## tetragonal MgSc<sub>2</sub>SiN<sub>4</sub> (I-42m), on the lattice of MgGa2SiN4
PBEsol results
static dielectric constant: 10

## tetragonal TiMoPt<sub>6</sub> intermetallic (P4/mmm)
HSE06 results
theoretical band gap: 0.0 eV

## tetragonal ordered Sn<sub>0.125</sub>Ge<sub>0.875</sub> (I-42m)
LDA results
volume: 23 Å³ per atom

## monoclinic As<sub>4</sub>Se<sub>3</sub>SCl<sub>4</sub> (Cm)
HSE06+D3(BJ) results
volume: 24 Å³ per atom

## tetragonal ordered Fe<sub>3</sub>Al<sub>0.5</sub>Ga<sub>0.5</sub>Si<sub>2</sub> (I4/mmm), -1.5% uniaxial strain along [001]
PBEsol results
density of states within about 0.4 eV of the Fermi level: 0.626 states/eV per atom
energy relative to the unstrained cell: 2.300 meV/atom
uniaxial stress, positive in tension: -4.824 GPa

## orthorhombic TaAu intermetallic (Cmme)
PBEsol results
density of states within about 0.2 eV of the Fermi level: 0.710 states/eV per atom
mean Fermi velocity: 4.784 10⁵ m/s

## monoclinic Al<sub>4</sub>N<sub>2</sub>PAs (Cm)
optPBE-vdW results
density of states within about 0.4 eV of the Fermi level: 0.098 states/eV per atom

## La4Pt (P2/m)
HSE06 results
formation energy: -0.5 eV per atom

## WRuIr2 (I-4m2)
r2SCAN results
density of states within about 0.2 eV of the Fermi level: 0.680 states/eV per atom
mean Fermi velocity: 4.949 10⁵ m/s

## monoclinic ordered Sn<sub>0.25</sub>Ge<sub>0.75</sub>S<sub>0.75</sub>Te<sub>0.25</sub> (Pm)
HSEsol results
theoretical band gap: 0.7 eV

## trigonal SrYPt<sub>2</sub>Ga<sub>2</sub> intermetallic (P-3m1)
SOGGA results
theoretical band gap: 0.0 eV

## paramontroseite VO2 (Pnma), -1.2% biaxial strain in the (010) plane
SevenNet-0 (machine-learned potential) results
remark: doubtful: it relaxed to a cell whose proportions differ from the given one's by over 8%
volume: 11 Å³ per atom
measured: unstrained VO2 (Pnma): volume = 11.21 Å³/atom (diffraction)

## tetragonal ZrIr<sub>2</sub>Cu intermetallic (P4/mmm)
r2SCAN results
density of states within about 0.2 eV of the Fermi level: 0.785 states/eV per atom
mean Fermi velocity: 3.300 10⁵ m/s
Drude plasma energy (mean over directions): 4.598 eV
Drude plasma energy (in the basal plane): 5.058 eV
Drude plasma energy (along c): 3.502 eV
resistivity times mean free path, ρλ (mean over directions): 10.65 10⁻¹⁶ Ω m²

## triclinic WV<sub>4</sub> intermetallic (P-1)
PET-OMat-S (machine-learned potential) results
volume: 14 Å³ per atom

## TaBS (R-3m)
r2SCAN+D3(BJ) results
density: 8.938 g/cm³
mean distance to the nearest neighbour: 2.236 Å
lattice constant a: 3.190 Å
lattice constant c: 28.32 Å
mean distance from the S site to its 3 nearest neighbours: 2.455 Å

## rhombohedral Cd<sub>2</sub>HgBe<sub>2</sub>Te<sub>5</sub> (cadmium mercury beryllium telluride) (R3m)
vdW-DF-cx results
hole mass (harmonic mean over directions): 0.209 m_e